Simulation summary

1. MoFeMn$_2$O$_6$ [R3]: r2SCAN (remark: doubtful) electronic DOS in a window of about ±0.4 eV centered on the Fermi energy 0.340 states/eV per atom, spin polarization P close to the Fermi level -48.18 %, maximum spin magnetic moment on a single atom 4.022 Bohr magnetons [expt.: ordered moment 3.8 μB (for Mn, 10 K, powder neutron diffraction)]
2. MnMgSi [P4/nmm], (100) surface, t$_{film}$ = 5.7 Å: HSEsol (remark: doubtful: it includes the strain energy of another functional's geometry) surface energy σ 1.33 J/m^2
3. NiPt$_5$GeSi$_2$ [I$\bar{4}$m2], (100) surface, t$_{film}$ = 7.8 Å: HSE06 calculated band gap 0.00 eV
4. Ti$_2$ZrN$_3$ [I4/mmm], neutral V$_{N}$ (next to 2 Ti and 4 Zr), 30-atom cell, μ$_i$ = μ$_i$(pure element): SevenNet-l3i5 (machine-learned potential) E$_f$ 2.77 eV
5. Rh$_4$ZrHfMg$_2$ [P4/mmm], neutral V$_{Mg}$ (site 1 of 2), cell size N$_{atoms}$ = 32: r2SCAN average outward displacement of the defect's nearest neighbors -0.002 Å, greatest distance moved by any host atom 0.055 Å
6. TiHf$_3$S$_4$Se$_4$ [Cm], sheet, 1 layer thick: rVV10 electron band mass 0.45 m_0
7. ScPdAg [I4mm], (110) surface, 9.7 Å film: r2SCAN surface energy σ 1.20 J/m^2
8. CuPbF$_4$ [C2/m], (010) surface, t$_{film}$ = 8.6 Å: HSE06 calculated band gap 3.58 eV
9. In$_2$Pt$_4$YCa [P$\bar{6}$m2]: PBEsol electronic DOS in a window of about ±0.2 eV centered on the Fermi energy 0.435 states/eV per atom, G$_{VRH}$ 40.21 GPa, VRH Young's modulus 108.6 GPa, elastic stiffness c11 185.2 GPa, elastic stiffness c12 118.2 GPa, elastic stiffness c13 82.12 GPa
10. MoLa$_6$O$_{12}$ [R$\bar{3}$], S$_{O}$ (next to 1 Mo), 2.78% S-doped: HSE06 lattice constant a 10.30 Å, c-axis length 10.01 Å, average distance from the dopant site to its nearest neighbor 2.516 Å, atomic volume change ΔΩ/Ω$_0$ 2.043 %
11. Hg$_3$CdMgS$_5$ [R3m]: PBEsol (remark: without LO-TO splitting) highest optical phonon frequency at Γ 352 cm-1
12. In$_2$CuPSe$_2$ [I$\bar{4}$m2], (100) surface, t$_{film}$ = 10.3 Å: PBEsol ionization potential (IP) 4.50 eV
13. Al$_3$PAs$_2$ [P6$_3$mc], (10$\bar{1}$0) surface, t$_{film}$ = 3.4 Å: HSEsol electron affinity χ 2.91 eV
14. GaNiV$_4$ [Cmmm], (100) surface, t$_{film}$ = 9.8 Å: HISS (remark: doubtful: it includes the strain energy of another functional's geometry) surface energy σ 2.62 J/m^2
15. SnBaS$_3$ [Pnma], (001) surface, t$_{film}$ = 21.8 Å: PBEsol ionization potential (IP) 4.80 eV
16. barium zinc oxysulfide [Pca2$_1$], (100) surface, t$_{film}$ = 9.4 Å: HSE06 electron affinity χ 1.71 eV